GaCl₂ (space group Pnna, #52) by HSE06+D3 -> formation enthalpy -1.22 eV/atom; vs experiment: formation enthalpy -168.2 kcal/mol for Ga2Cl4, or -1.216 eV/atom
LaZnSbO (space group P4/nmm, #129) by r2SCAN -> formation enthalpy -1.95 eV/atom
Ge₃As₂P (space group C2/m, #12) by r²SCAN+rVV10 -> formation enthalpy -0.04 eV/atom
hexagonal tungsten bronze-type AlF₃ by r2SCAN -> formation enthalpy -3.86 eV/atom; vs experiment: AlF3 (R-3c): formation enthalpy -1504 kJ/mol (298 K)
V₂F₇ (space group Pbcn, #60) by r2SCAN -> formation enthalpy -3.18 eV/atom
YTe₂ (space group P4/nmm, #129) by r²SCAN+rVV10 -> formation enthalpy -1.37 eV/atom
cristobalite-type BAsO₄ by r2SCAN -> formation enthalpy -1.80 eV/atom
K₂Zn₃Se₄ (space group Ibam, #72) by HSE06 -> formation enthalpy -1.04 eV/atom
CaPdGe₂ (space group Cmcm, #63) by r2SCAN -> formation enthalpy -0.65 eV/atom
La₃Ni₄ (space group Cmcm, #63) by r²SCAN+rVV10 -> formation enthalpy -0.26 eV/atom
Li₂Ga₂GeS₆ (space group Fdd2, #43) by r2SCAN -> formation enthalpy -0.94 eV/atom
BaPb2Bi2 (space group I4/mmm) by r²SCAN+rVV10 -> formation enthalpy -0.42 eV/atom
Fe8O9 (space group P-1) by r²SCAN+U -> formation enthalpy -1.48 eV/atom
Hf₂Zr₂C₃O (space group R3̄m, #166) by r2SCAN -> formation enthalpy -1.53 eV/atom
MgPt₃Ga₃ (space group R3m, #160) by r2SCAN -> formation enthalpy -0.71 eV/atom
Ca₂Nb₂O₇ (space group C2/m, #12) by r2SCAN -> formation enthalpy -3.17 eV/atom; vs experiment: Ca2Nb2O7 (P21): formation enthalpy -3346 kJ/mol (298.15 K)